DFT results

Formula & Space group & Case & Functional & Remark & Calculated band gap [eV] & experimental value \\
\hline
cubic BaTiO$_{3}$ & No. 221 & -0.8% isotropic strain within the (001) plane & LDA & - & 1.69 & unstrained BaTiO3 (Pm-3m): band gap 3.41 eV (thermal gap from high-temperature equilibrium conductivity (above 600 C), conductivity minimum vs PO2) \\
Sc$_{2}$InSe & No. 160 & - & r2SCAN+rVV10 & - & 0.00 & - \\
InGa4P2N2Sb & Cm & at 7.5 GPa & rSCAN & - & 0.00 & - \\
Mg$_{2}$FeO$_{4}$ & No. 65 & parallel spin configuration & PBEsol & - & 0.00 & - \\
KPdF$_{6}$ & No. 166 & -3.6% strain applied along the [1-100] axis & PBEsol & - & 0.00 & - \\
Y$_{3}$NiZn$_{2}$Al$_{3}$ & No. 189 & +2% strain applied along the [0001] axis & HSE06 & - & 0.00 & - \\
C6H15N3O7 & P21 & at 1.5 GPa & HSE06+D3(BJ) & - & 5.82 & - \\
alpha-N & No. 205 & 2 GPa & HSE06+D3 & doubtful: the pseudopotential, basis or grid may have caused an error & 9.12 & N2 (Pa-3): optical gap 8.5 eV (film, 6 K, VUV absorption) \\